At the DFT-PBE level, La2CoAlO6 [P4/mmm] shows a largest spin moment on one atom of 0.204 μB.
At the DFT-r2SCAN level, KNaNiF4 [Fmm2] (ε_biax = -0.5% in the (001) plane) shows a largest spin moment on one atom of 1.700 μB, an energy relative to the unstrained cell of 0.454 meV/atom and a mean in-plane stress, positive in tension of -0.690 GPa.
According to DFT-PBEsol, V2AlO4 [I41/amd] has a largest spin moment on one atom of 1.911 μB.
According to DFT-PBE, Sr2TiMnO6 [P4/mmm] (+1.6% equibiaxial strain in (001), other strain components zero) (remark: not the ground state) has a largest spin moment on one atom of 2.681 μB, an energy relative to the unstrained cell of 6.491 meV/atom and a mean in-plane stress, positive in tension of 5.672 GPa.
According to DFT-HSE06, CuAgCr2Ti2S8 [Imm2] (under uniaxial strain of +1% in the [100] direction) has a largest spin moment on one atom of 3.033 μB.
According to PBE+U, LuEu2Ni7C2 [P63/mmc] has a largest spin moment on one atom of 6.740 μB.
At the SCAN level, Na6MnTe4 [P63mc] (antiferromagnetic order between adjacent (0001) planes) shows a largest spin moment on one atom of 4.188 μB.
According to PBE+U, Mg2FeZn2O5 [C2/m] has a largest spin moment on one atom of 3.720 μB.
At the PBE+U level, KLi2MnO3 [Cmcm] shows a largest spin moment on one atom of 3.750 μB.
According to DFT-r2SCAN, La2TlCoO6 [P21/c] has a largest spin moment on one atom of 3.000 μB.
At the SCAN level, orthorhombic chromium(III) vanadate [Cmcm] (-1.5% uniaxial deformation along [001], cell otherwise fixed) shows a largest spin moment on one atom of 2.760 μB. Measurements on unstrained CrVO4 (Cmcm) find an ordered moment of 2.1 μB (powder, for Cr, 4.2 K, low-resolution neutron diffraction).
According to DFT-r2SCAN, CaCr2P2O10 [Fddd] has a largest spin moment on one atom of 2.400 μB.